{"compound": "lithium hexafluoromanganate(IV)", "space_group": "P-42_1m", "method": "PBEsol", "largest local magnetic moment (spin contribution) [Bohr magnetons]": 2.931, "total-energy difference E − E(ordered P42/mnm) [meV per atom]": 254.3}
{"compound": "Fe3 Ni3 O8", "space_group": "Imm2", "method": "MACE-MPA-0 (machine-learned potential)", "wavenumber of the lowest-lying optical phonon at the Brillouin zone centre (negative if imaginary) [cm⁻¹]": 139.7}
{"compound": "Hf1 S2 Se2 Sn1", "space_group": "P2/m", "system": "+3% biaxial strain in the (100) plane, other dimensions held", "method": "PET-OMat-S+D3(BJ) (machine-learned potential)", "wavenumber of the lowest-lying optical phonon at the Brillouin zone centre (negative if imaginary) [cm⁻¹]": 45.54}
{"compound": "Al1 In1 Pt1", "space_group": "F-43m", "method": "PET-OMat-S (machine-learned potential)", "E_f [eV/atom]": -0.60}
{"compound": "Hf1 N3 Nb1 Zr1", "space_group": "I4mm", "method": "r²SCAN", "E_f [eV/atom]": -1.74}
{"compound": "V2RhMoO8", "space_group": "C2/m", "method": "PBE+U", "largest local magnetic moment (spin contribution) [Bohr magnetons]": 1.670}
{"compound": "cubic Laves phase ZrNi2", "method": "LDA", "DOS within ~0.2 eV of EF [states/eV per atom]": 1.042}
{"compound": "hexagonal lanthanum sesquioxide", "space_group": "P-3m1", "system": "-1% biaxial strain in the (0001) plane", "method": "PBEsol", "mean atomic volume [Å³/atom]": 15.8, "experiment": "unstrained La2O3 (Ia-3): volume = 18.62 Å³/atom (diffraction)"}
{"compound": "Br3 Cr1 In1", "space_group": "P2_1/c", "system": "-1.5% biaxial strain in the (001) plane", "method": "HSE06", "largest local magnetic moment (spin contribution) [Bohr magnetons]": 3.786}
{"compound": "Hf2ZrTiO8", "space_group": "P2", "method": "PBEsol", "unit-cell edge length a [Å]": 5.550, "lattice parameter b [Å]": 5.556, "c lattice constant [Å]": 5.856, "D_calc [g/cc]": 6.508, "mean nearest-neighbour distance [Å]": 2.000, "cell angle beta (conventional cell) [°]": 118.1}
{"compound": "Al2 La1 Lu1 O6", "space_group": "I-42m", "system": "+2.4% biaxial strain in the (100) plane", "method": "HSE06", "theoretical energy band gap [eV]": 5.15}
{"compound": "rutile tin(IV) oxide", "system": "+3% biaxial strain in the (001) plane", "method": "PBEsol", "theoretical energy band gap [eV]": 0.69, "experiment": "SnO2 (P42/mnm): band gap = 3.7 eV (n-type)"}
{"compound": "Ge1 O12 Si4 Sn1", "space_group": "C2", "method": "mBJ", "theoretical energy band gap [eV]": 5.73}
{"compound": "Al8 S1 Se7", "space_group": "Cm", "method": "MACE-MPA-0+D3(BJ) (machine-learned potential)", "E_f [eV/atom]": -0.69}
{"compound": "BST 50/50", "space_group": "P4/mmm", "system": "-2.4% uniaxial strain along [110], other dimensions held", "method": "PBEsol", "ΔE vs. the undeformed cell [meV per atom]": 8.096, "uniaxial tensile stress (negative in compression) [GPa]": -8.878}
{"compound": "zinc-blende AlAs", "space_group": "F-43m", "system": "-3% biaxial strain in the (110) plane", "method": "LDA", "mean atomic volume [Å³/atom]": 21.4, "experiment": "unstrained AlAs (F-43m): volume = 22.67 Å³/atom (diffraction)"}
{"compound": "L12 Pt3Ag", "space_group": "Pm-3m", "system": "+1.5% biaxial strain in the (110) plane", "method": "PBEsol", "DOS within ~0.2 eV of EF [states/eV per atom]": 0.898, "ΔE vs. the undeformed cell [meV per atom]": 7.636, "avg. in-plane stress (+ = tension) [GPa]": 5.279}
{"compound": "GaAlNP", "space_group": "P3m1", "system": "+3% uniaxial strain along [0001]", "method": "PBE", "ΔE vs. the undeformed cell [meV per atom]": 9.239, "uniaxial tensile stress (negative in compression) [GPa]": 6.241}
{"compound": "Ti4In2SiO", "space_group": "P-3m1", "method": "MACE-MPA-0 (machine-learned potential)", "bulk modulus K [GPa]": 111}
{"compound": "As1 In3 P2", "space_group": "I-4m2", "method": "r²SCAN", "polycrystalline shear modulus in the Voigt-Reuss-Hill approximation [GPa]": 32.64, "Young's modulus (Voigt–Reuss–Hill average) [GPa]": 83.81, "C11 [GPa]": 115.2, "C12 [GPa]": 27.61, "C13 [GPa]": 50.66}
{"compound": "Ir1 Ru1", "space_group": "P-3m1", "method": "LDA (VWN)", "DOS within ~0.2 eV of EF [states/eV per atom]": 0.861, "⟨vF⟩ [10⁵ m/s]": 5.340}
{"compound": "RuCu", "space_group": "Pm-3m", "method": "r²SCAN", "DOS within ~0.2 eV of EF [states/eV per atom]": 1.153, "⟨vF⟩ [10⁵ m/s]": 4.061}
{"compound": "Fe3 Mn1", "space_group": "P4/mmm", "system": "+2% biaxial strain in the (100) plane", "method": "optB88-vdW", "total magnetic moment per atom [μB per atom]": 1.79}
{"compound": "RuCoNi2", "space_group": "R3m", "method": "MACE-MPA-0 (machine-learned potential)", "remark": "without LO-TO splitting", "highest optical phonon frequency at Γ [cm⁻¹]": 257}